Simulation summary

ordered In$_{0.5}$Ga$_{0.5}$Se (space group P$\bar{3}$m1, trigonal), (0001)-plane biaxial strain: +2.4% by r2SCAN+rVV10 => volume per atom 27.9 Å³/atom
TaSTe (space group P$\bar{6}$m2, hexagonal) by r2SCAN+rVV10 => near-Fermi-level density of states (DOS, window half-width ≈ 0.2 eV) 1.101 states/eV per atom
TaNbCN (space group P4/mmm) by PBE => near-Fermi-level density of states (DOS, window half-width ≈ 0.2 eV) 0.401 states/eV per atom, mean Fermi speed 8.511 10⁵ m/s, isotropic shear modulus μ (Hill approximation) 183.5 GPa, VRH-averaged elastic modulus E 462.1 GPa, C$_{11}$ 548.1 GPa, C$_{12}$ 273.4 GPa
Bi2O2S (space group I4/mmm), on the lattice of Bi2O2Se by PBEsol => average distance from each atom to its closest neighbor 2.511 angstrom, mean distance d$_{avg}$ of the 20 nearest atoms from the S site 3.518 angstrom
alpha-As2Te3 (space group C2/m) by PBEsol+D3 => volume per atom 26.4 Å³/atom; vs experiment: volume = 28.35 Å³/atom (300 K, diffraction)
MgZn$_{6}$O$_{7}$ (space group R3m, rhombohedral), (0001)-plane biaxial strain: +2% by PBEsol+D3(BJ) => effective mass of electrons 0.16 m0
fcc tantalum metal by PBE => crystal density 15.96 g/cm^3, average distance from each atom to its closest neighbor 2.986 angstrom, a 4.222 angstrom, mean distance d$_{avg}$ of the 12 nearest atoms from the Ta site 2.986 angstrom; vs experiment: Ta (Im-3m): density = 16.65 g/cm³ (initial density of shock-compression samples)
ScGe2SbS5 (space group P3m1) by rev-vdW-DF2 => volume per atom 21.4 Å³/atom
L12 AuCu3 (space group Pm-3m), at 12 GPa by r2SCAN => volume per atom 12.3 Å³/atom; vs experiment: AuCu3 (Pm-3m) at ambient pressure: volume = 13.08 Å³/atom (diffraction)
4H-SiC (space group P63mc), +1.5% biaxial strain in the (0001) plane by PBE => lowest zone-center optical phonon frequency (negative if imaginary) 190.8 1/cm, one-third of the trace of the high-frequency dielectric tensor 7.199, zero-frequency electronic refractive index (directional average) 2.683, n$_{e}$ − n$_{o}$ 0.028; vs experiment: SiC (4-layer polytype, P63mc): size of the birefringence = 0.0543 (doped, at 584 nm, interference fringes in a prism); unstrained SiC (4-layer polytype, P63mc): electronic permittivity = 6.78 (along c, fit to measured refractive indices); unstrained SiC (4H, P63mc): refractive index = 2.712
Nb$_{3}$AsP$_{2}$ (space group Cm, monoclinic) by PBE => near-Fermi-level density of states (DOS, window half-width ≈ 0.4 eV) 0.279 states/eV per atom
TaNb$_{2}$VO$_{10}$ (space group Amm2, orthorhombic), (100)-plane biaxial strain: +2% by PBEsol => a 7.001 angstrom, b-axis lattice constant 7.168 angstrom, c 9.441 angstrom, crystal density 4.050 g/cm^3, average distance from each atom to its closest neighbor 1.818 angstrom, shortest bond length from O to its first coordination sphere 1.717 angstrom
CoCu$_{3}$ (space group R$\bar{3}$m, rhombohedral) by PBEsol => free-carrier plasma energy in the c direction 6.335 eV, ρ$_{0λ}$ averaged over transport directions 7.317 10⁻¹⁶ Ω m², ρλ perpendicular to the c-axis 6.764 10⁻¹⁶ Ω m², bulk resistivity × MFP, c direction 8.750 10⁻¹⁶ Ω m²
ordered CdSe$_{0.25}$Te$_{0.75}$ (space group P4/mmm, tetragonal) by PBEsol => crystal density 7.286 g/cm^3, average distance from each atom to its closest neighbor 2.891 angstrom, a 4.183 angstrom, c 11.87 angstrom, mean distance d$_{avg}$ of the 6 nearest atoms from the Cd site 2.962 angstrom
Mg3Sb2 (space group P-3m1), -0.75% biaxial strain in the (0001) plane by r2SCAN (remark: without LO-TO splitting) => highest-frequency Γ mode without LO–TO splitting 254 1/cm
Na$_{3}$AlP$_{2}$ (space group C2/c, monoclinic), (001)-plane biaxial strain: -4.5% by r2SCAN => largest Al–ligand distance in the first coordination shell 2.394 angstrom, lattice strain Δd/d$_{0}$ of the (001) planes 3.389 %
HfPtS$_{4}$ (space group P2/m, monoclinic) by rev-vdW-DF2 (remark: doubtful: it includes the strain energy of another functional's geometry) => E$_{f}$ -1.09 eV atom⁻¹
PbSTe, 2D sheet by PBE => average distance from each atom to its closest neighbor 2.911 angstrom, height difference Δz between the highest and lowest atoms 4.098 angstrom, a 3.804 angstrom, mean distance d$_{avg}$ of the 6 nearest atoms from the Pb site 3.027 angstrom
HfSi$_{5}$C$_{6}$ (space group P3m1, trigonal) by GW (G0W0 from PBEsol) => calculated smallest direct gap 1.797 eV
ordered CuTe$_{0.5}$Se$_{0.5}$ (space group P$\bar{6}$m2, hexagonal), (0001)-plane biaxial strain: -2% by MACE-MPA-0 (machine-learned potential) (remark: doubtful: it relaxed to a cell whose proportions differ from the given one's by over 8%) => volume per atom 19.0 Å³/atom
Cr$_{3}$B$_{4}$ (space group Immm, orthorhombic), (100)-plane biaxial strain: +4.5% by MS2 => calculated band-gap energy 0.00 eV; vs experiment: unstrained Cr3B4 (Immm): band gap = 0 eV (metallic, no gap)
ordered InAg$_{2}$Cl$_{2.5}$Br$_{0.5}$ (space group P3m1, trigonal) by PBE => volume per atom 32.4 Å³/atom
Er (space group Fm-3m) by PBEsol (remark: not the ground state) => volume per atom 30.4 Å³/atom; vs experiment: Er (P63/mmc): volume = 30.64 Å³/atom (diffraction)
Mg$_{2}$AgCd (space group Fm$\bar{3}$m, cubic) by LDA => near-Fermi-level density of states (DOS, window half-width ≈ 0.2 eV) 0.268 states/eV per atom, mean Fermi speed 12.75 10⁵ m/s